formula & space group & case & method & remark & result & expt. \\
\hline
CaZn$_{2}$GaSi & I4mm, No. 107 & on the lattice of SrZn2GaSi & DFT-HSE06 & without LO-TO splitting & highest zone-center phonon frequency 327 cm-1 & - \\
YScB$_{4}$ & Immm, No. 71 & - & MS2 & - & density of states within about 0.2 eV of the Fermi level 0.308 states/eV per atom & - \\
NiB (nickel monoboride) & Cmcm, No. 63 & +3% shear strain between [010] and [100] & DFT-r2SCAN & - & mean distance to the nearest neighbour 1.934 Å; shortest distance from Ni to its first shell of neighbours 2.085 Å; longest distance from Ni to its first shell of neighbours 2.179 Å & - \\
InGa$_{3}$PBi$_{3}$ & Pmm2, No. 25 & - & DFT-HSE06 & - & formation energy -0.1 eV/atom & - \\
BaPtH4 & Immm & - & DFT-PBEsol & - & mean electron effective mass 0.30 m_e & - \\
Pb$_{3}$O$_{4}$ (red lead) & Pbam, No. 55 & -0.75% biaxial strain in the (100) plane & DFT-PBEsol & - & volume 16 Å³/atom & unstrained Pb3O4 (P42/mbc): volume 18.20 Å³/atom (293 K, diffraction) \\
B$_{4}$PAsSb$_{2}$ & R3m, No. 160 & - & AK13 & - & mean electron effective mass 0.40 m_e & - \\
Cu3Si & P63/mmc & - & DFT-r2SCAN & - & volume 12 Å³/atom & - \\
TaAu5 & C2/m & +3% biaxial strain in the (001) plane & DFT-HSE06 & without LO-TO splitting & highest zone-center phonon frequency 147 cm-1 & - \\
TiCu$_{3}$ & P4/mmm, No. 123 & - & TM & doubtful & net magnetic moment 0.2 μB/atom & - \\
AlSb (aluminum antimonide) & - & at 3 GPa & DFT-HSE06 & - & calculated smallest direct gap 2.690 eV & AlSb (zincblende, F-43m) at ambient pressure: smallest direct gap 2.3 eV (0 K, at zone centre) \\
Na$_{4}$Br$_{3}$I & Pm$\bar{3}$m, No. 221 & - & r²SCAN+SOC & - & mean electron effective mass 0.32 m_e & - \\
In$_{2}$O$_{3}$ (indium oxide) & C2/m, No. 12 & - & DFT-PBEsol & - & volume 12 Å³/atom & In2O3 (R-3c): volume 12.61 Å³/atom (diffraction) \\
Li2Nb2Se3O & P3m1 & - & MS-PBEl & - & volume 16 Å³/atom & - \\
SnPtS$_{2}$Se$_{2}$ & C2/m, No. 12 & - & MGGAC & - & hole mass (harmonic mean over directions) 0.461 m_e & - \\
GaAl$_{2}$PAs$_{2}$ & I$\bar{4}$m2, No. 119 & - & GFN1-xTB (tight binding) & - & elastic constant C44 41.95 GPa; Poisson's ratio (Hill average) 0.286; Vickers hardness (empirical estimate) 4.888 GPa; longitudinal speed of sound in a polycrystal 5.332 km/s; transverse speed of sound in a polycrystal 2.919 km/s; elastic Debye temperature 344.9 K & - \\